Computed values

Crystal	Symmetry	Method	Volume [Å^3/atom]	measured
weissbergite (thallium antimony sulfide)	-	r2SCAN meta-GGA	28	volume = 26.66 Å³/atom (diffraction)
double perovskite barium magnesium tungstate	Fm-3m, cubic	r2SCAN meta-GGA	13	volume = 13.35 Å³/atom (diffraction)
GdIn3	Pm-3m	PET-OMATPES (a learned potential that was trained on r2SCAN), at its own relaxed structure and not DFT's	25	-
γ-copper(I) bromide	-	DFT-LDA	21	volume = 23.03 Å³/atom (diffraction)